First-principles data

When monoclinic Cl4Cs in P2_1/c, no. 14 is calculated with r2SCAN+SOC, the r²SCAN energy gap with spin-orbit interaction is 2.80 eV.
When cubic CI3LiN2Sr2 in Fd-3m, no. 227 is calculated with r2SCAN+SOC, the r²SCAN energy gap with spin-orbit interaction is 4.48 eV.
When LaAuS2 in Pbcm is calculated with r2SCAN+SOC, the r²SCAN energy gap with spin-orbit interaction is 1.52 eV.
When tetragonal BrCl5Fr2Sn in I4mm, no. 107 is calculated with r2SCAN+SOC, the r²SCAN energy gap with spin-orbit interaction is 2.55 eV.
When monoclinic Ca2NpO8Pa in P2/m, no. 10 is calculated with r2SCAN+SOC, the r²SCAN energy gap with spin-orbit interaction is 0.97 eV.
When Rb2GaAlS4 in Fddd is calculated with r2SCAN+SOC, the r²SCAN energy gap with spin-orbit interaction is 3.58 eV.
We ran r2SCAN+SOC on monoclinic CeLi2Rb2S4 in C2/m, no. 12 and found that its r²SCAN energy gap with spin-orbit interaction is 1.20 eV.
We ran r2SCAN+SOC on monoclinic CsK4O6Re in C2/m, no. 12 and found that its r²SCAN energy gap with spin-orbit interaction is 2.65 eV.
We ran r2SCAN+SOC on trigonal As2CuYZn in P3m1, no. 156 and found that its r²SCAN energy gap with spin-orbit interaction is 0.13 eV.
When Na2ZnSiO4 in Pc is calculated with r2SCAN+SOC, the r²SCAN energy gap with spin-orbit interaction is 3.88 eV.
We ran r2SCAN+SOC on monoclinic C14H13N3O6 in P2_1, no. 4 and found that its r²SCAN energy gap with spin-orbit interaction is 2.20 eV.
When C13H19NO in Cc is calculated with r2SCAN+SOC, the r²SCAN energy gap with spin-orbit interaction is 4.79 eV.
We ran r2SCAN+SOC on trigonal Ba3Cu2Mg2P4 in P-3m1, no. 164 and found that its r²SCAN energy gap with spin-orbit interaction is 0.25 eV.
We ran r2SCAN+SOC on monoclinic AsF9MoO in P2_1/c, no. 14 and found that its r²SCAN energy gap with spin-orbit interaction is 3.98 eV.
We ran r2SCAN+SOC on monoclinic C14H16Cl2N4O4 in C2/c, no. 15 and found that its r²SCAN energy gap with spin-orbit interaction is 3.17 eV.
We ran r2SCAN+SOC on triclinic Bi2CuO7V in P-1, no. 2 and found that its r²SCAN energy gap with spin-orbit interaction is 0.10 eV.
We ran r2SCAN+SOC on KAu(SO4)2 in P-1 and found that its r²SCAN energy gap with spin-orbit interaction is 2.25 eV.
We ran r2SCAN+SOC on C12H2F8N2S4 in P21/c and found that its r²SCAN energy gap with spin-orbit interaction is 2.90 eV.
When monoclinic C4H6N11NaO2 in C2/c, no. 15 is calculated with r2SCAN+SOC, the r²SCAN energy gap with spin-orbit interaction is 3.28 eV.
We ran r2SCAN+SOC on MgTi2O2(PO4)2 in P21/c and found that its r²SCAN energy gap with spin-orbit interaction is 3.69 eV. When MgTi2O2(PO4)2 (P21/c) is measured, the band gap is 3.37 eV (powder, diffuse reflectance).
We ran r2SCAN+SOC on orthorhombic GeMg3P4Rb2 in C222, no. 21 and found that its r²SCAN energy gap with spin-orbit interaction is 1.20 eV.
We ran r2SCAN+SOC on triclinic C15H15N3OS in P-1, no. 2 and found that its r²SCAN energy gap with spin-orbit interaction is 2.58 eV.
When orthorhombic AgBrClRb in Cmcm, no. 63 is calculated with r2SCAN+SOC, the r²SCAN energy gap with spin-orbit interaction is 2.34 eV.
We ran r2SCAN+SOC on Zr2Ru3Bi2 in R3m and found that its r²SCAN energy gap with spin-orbit interaction is 0.38 eV.